Relaxed structures from a DFT study of In on La's site in La2O3 (Ia-3)

They can include metastable forms and reference structures, such as a clean host or a free molecule. Learned potentials proposed many of the starting structures, and made any amorphous part.

A periodic cell (InLa31O48, charge -1, net moment 1 μB), relaxed in DD-RSH-CAM with forces of up to 0.16 eV/Å left:
80
Lattice="0 0 -11.3787 0 11.3787 0 11.3787 0 0" pbc="T T T"
In 0.006 0.011 -11.37
La 5.698 0.007 -11.371
La 2.835 3.169 -11.369
La 0.007 5.698 -11.373
La 5.695 5.692 -11.373
La 8.557 8.223 -11.375
La 2.816 8.907 -11.37
O 4.129 1.476 -10.204
O 7.279 4.231 -10.211
O 1.582 7.159 -10.212
O 9.753 9.889 -10.169
O 10.202 1.62 -9.89
O 1.176 4.13 -9.903
O 6.86 7.274 -9.913
O 4.544 9.816 -9.903
O 7.159 1.167 -9.795
O 4.234 4.537 -9.785
O 9.917 6.844 -9.802
O 1.49 10.201 -9.755
La 5.7 2.851 -8.875
La 11.377 8.576 -8.895
La 8.905 0.008 -8.561
La 3.17 0.011 -8.545
La 2.505 5.703 -8.527
La 8.204 5.693 -8.533
La 0.011 2.834 -8.21
La 5.699 8.547 -8.192
O 9.924 4.527 -7.265
O 4.234 6.861 -7.263
O 7.159 10.226 -7.263
O 1.475 1.175 -7.249
O 4.537 1.594 -7.144
O 6.86 4.114 -7.147
O 1.165 7.28 -7.149
O 10.228 9.81 -7.141
O 4.114 9.923 -6.851
O 9.815 1.476 -6.837
O 1.592 4.235 -6.842
O 7.274 7.157 -6.849
La 0.006 0.007 -5.681
La 5.692 0.006 -5.683
La 2.852 2.506 -5.678
La 8.546 3.187 -5.68
La 0.005 5.697 -5.686
La 5.696 5.694 -5.684
La 2.843 8.204 -5.686
La 8.54 8.882 -5.689
O 7.275 1.466 -4.519
O 4.114 4.234 -4.518
O 9.797 7.154 -4.526
O 1.576 9.918 -4.535
O 1.167 1.582 -4.22
O 10.225 4.114 -4.221
O 4.53 7.275 -4.223
O 6.854 9.799 -4.225
O 4.229 1.166 -4.1
O 7.157 4.529 -4.104
O 1.466 6.86 -4.105
O 9.914 10.217 -4.118
La 5.692 2.844 -3.176
La 0.003 8.557 -3.157
La 2.484 -0.001 -2.801
La 8.222 0.004 -2.82
La 3.186 5.701 -2.831
La 8.883 5.691 -2.839
La 0.01 2.818 -2.474
La 5.69 8.54 -2.496
O 9.89 1.209 -1.623
O 1.476 4.543 -1.564
O 7.154 6.853 -1.58
O 4.238 10.229 -1.568
O 6.845 1.578 -1.462
O 4.528 4.115 -1.457
O 10.216 7.261 -1.464
O 1.21 9.752 -1.492
O 1.619 1.49 -1.176
O 9.81 4.236 -1.151
O 4.115 7.16 -1.153
O 7.261 9.915 -1.162
La 8.573 2.484 -0.001

A periodic cell (InLa31O48, charge -2), relaxed in DD-RSH-CAM:
80
Lattice="0 0 -11.3787 0 11.3787 0 11.3787 0 0" pbc="T T T"
La 5.697 0.008 -11.373
La 0.006 5.697 -11.371
La 5.694 5.695 -11.372
La 8.546 8.21 -11.346
La 2.845 8.858 -11.343
O 4.099 1.472 -10.205
O 7.252 4.236 -10.216
O 1.585 7.11 -10.216
O 9.577 9.769 -9.962
O 1.174 4.098 -9.908
O 6.846 7.255 -9.9
O 4.601 9.814 -9.894
O 7.111 1.164 -9.792
O 10.016 1.775 -9.785
O 4.238 4.538 -9.785
O 9.911 6.789 -9.796
O 1.599 10.011 -9.596
La 5.686 2.839 -8.876
La 11.357 8.553 -8.845
La 8.856 0.034 -8.532
La 2.501 5.687 -8.541
La 8.198 5.675 -8.537
La 3.179 11.358 -8.533
La 11.357 2.846 -8.201
La 5.714 8.548 -8.186
O 1.47 1.175 -7.28
O 4.238 6.851 -7.27
O 9.912 4.543 -7.246
O 7.153 10.228 -7.237
O 4.539 1.595 -7.139
O 6.851 4.109 -7.139
O 1.161 7.252 -7.143
O 10.232 9.806 -7.089
O 9.813 1.485 -6.78
O 1.594 4.239 -6.841
O 7.285 7.153 -6.841
O 4.134 9.912 -6.836
La 0.008 0.006 -5.682
La 5.694 0.007 -5.684
La 2.838 2.502 -5.693
La 8.548 3.192 -5.665
La 0.006 5.695 -5.685
La 5.697 5.698 -5.682
La 2.841 8.199 -5.705
La 8.551 8.89 -5.669
O 1.582 9.912 -4.591
O 7.255 1.478 -4.532
O 4.108 4.24 -4.527
O 9.797 7.151 -4.531
O 1.163 1.587 -4.269
O 10.228 4.141 -4.226
O 4.537 7.286 -4.225
O 6.849 9.798 -4.227
O 4.236 1.162 -4.126
O 7.153 4.537 -4.095
O 1.478 6.846 -4.125
O 9.92 10.223 -4.086
La 5.674 2.842 -3.18
La 0.033 8.546 -3.169
La 8.21 0.033 -2.833
La 3.192 5.715 -2.831
La 8.889 5.71 -2.827
La 2.532 11.357 -2.826
La 0.035 2.846 -2.522
La 5.709 8.553 -2.488
O 9.772 1.413 -1.795
O 1.484 4.6 -1.567
O 7.151 6.849 -1.581
O 1.418 9.576 -1.612
O 4.29 10.234 -1.572
O 6.791 1.584 -1.467
O 4.543 4.133 -1.467
O 10.222 7.292 -1.459
O 1.775 1.596 -1.364
O 7.293 9.921 -1.156
O 9.806 4.289 -1.147
O 4.141 7.154 -1.15
La 8.552 2.535 -0.021
La 2.846 3.178 -0.022
In 11.358 11.374 -0.015

A periodic cell (InLa31O48, charge +1, net moment 1 μB), relaxed in DD-RSH-CAM with forces of up to 0.14 eV/Å left:
80
Lattice="0 0 -11.3787 0 11.3787 0 11.3787 0 0" pbc="T T T"
La 8.557 2.465 -11.36
La 2.825 3.169 -11.351
La 2.927 8.865 -11.355
In 11.288 0.136 -11.325
O 9.851 10.007 -10.334
O 4.145 1.468 -10.213
O 7.292 4.219 -10.219
O 1.595 7.198 -10.223
O 1.367 10.371 -10.14
O 10.341 1.53 -9.958
O 1.169 4.147 -9.909
O 6.858 7.283 -9.93
O 4.492 9.797 -9.906
O 7.186 1.16 -9.809
O 4.232 4.528 -9.798
O 9.931 6.92 -9.811
La 0.005 8.587 -8.977
La 5.709 2.86 -8.877
La 3.185 0.051 -8.555
La 8.92 11.367 -8.564
La 2.508 5.714 -8.529
La 8.206 5.702 -8.545
La 0.03 2.832 -8.208
La 5.685 8.53 -8.193
O 1.475 1.133 -7.259
O 9.925 4.515 -7.292
O 4.22 6.869 -7.254
O 7.16 10.217 -7.283
O 4.508 1.567 -7.173
O 6.862 4.118 -7.161
O 1.162 7.301 -7.172
O 10.24 9.808 -7.205
O 9.826 1.452 -6.872
O 1.588 4.221 -6.857
O 7.268 7.154 -6.864
O 4.082 9.934 -6.865
La 2.849 2.512 -5.684
La 8.542 3.172 -5.703
La 0.005 5.672 -5.713
La 5.687 5.686 -5.694
La 2.834 8.204 -5.676
La 8.524 8.882 -5.73
La 0.003 11.373 -5.681
La 5.693 11.374 -5.692
O 7.276 1.449 -4.519
O 4.118 4.212 -4.525
O 9.812 7.162 -4.521
O 1.571 9.916 -4.365
O 1.173 1.582 -4.197
O 10.209 4.089 -4.224
O 4.507 7.254 -4.228
O 6.853 9.791 -4.241
O 4.201 1.158 -4.079
O 7.155 4.514 -4.116
O 1.438 6.846 -4.113
O 9.902 10.19 -4.149
La 5.705 2.841 -3.181
La 11.292 8.466 -3.232
La 2.505 0.078 -2.811
La 3.178 5.665 -2.848
La 8.867 5.65 -2.846
La 8.214 11.347 -2.833
La 11.364 2.807 -2.453
La 5.682 8.52 -2.526
O 1.453 4.487 -1.572
O 7.158 6.855 -1.598
O 4.176 10.205 -1.57
O 9.972 1.018 -1.466
O 6.893 1.569 -1.46
O 4.513 4.088 -1.464
O 10.216 7.239 -1.483
O 0.955 9.88 -1.254
O 9.801 4.186 -1.159
O 4.11 7.146 -1.17
O 7.232 9.909 -1.184
O 1.474 1.409 -1.048
La 5.708 0.012 -0.007
La 0.004 5.684 -0.004
La 5.704 5.675 -0.011
La 8.544 8.225 -0.033
